Calculated properties

Formula & Space group & Functional & Volume [Å³/atom] & experiment \\
\hline
Cu2ZnSnSe4 & I-42m & PBEsol & 22.7 & volume = 22.93 Å³/atom (diffraction) \\